* cubic VN: GGA-PBEsol elastic constant C44 130.4 GPa, Poisson's ratio (Hill average) 0.287, longitudinal speed of sound in a polycrystal 9.544 km/s, transverse speed of sound in a polycrystal 5.215 km/s, elastic Debye temperature 848.3 K [experimental value: Debye temperature 420 K (B1, calorimetric, computed per mole of metal atoms, not per mole of all atoms, low-temperature specific heat); VN (Fm-3m): Poisson's ratio 0.256 (film, VRH average of measured elastic constants); VN (cubic, Fm-3m): C44 132 GPa (epitaxial single-crystal film on MgO(001), 2.6 um thick, SAW velocity directional variation)]
* NiAsO3 [R3c]: SevenNet-l3i5 (machine-learned potential) (remark: not the ground state) elastic constant C44 30.33 GPa, highest zone-centre vibration of the computed cell 613.3 cm⁻¹, Poisson's ratio (Hill average) 0.379, longitudinal speed of sound in a polycrystal 6.244 km/s, transverse speed of sound in a polycrystal 2.758 km/s, elastic Debye temperature 415.1 K
* rock salt ScSb [Fm-3m]: DFT-LDA elastic constant C44 24.05 GPa
* RbSnF3 [Pm-3m]: GGA-PBEsol elastic constant C44 8.52 GPa, Poisson's ratio (Hill average) 0.348, longitudinal speed of sound in a polycrystal 3.929 km/s, transverse speed of sound in a polycrystal 1.898 km/s, elastic Debye temperature 232.3 K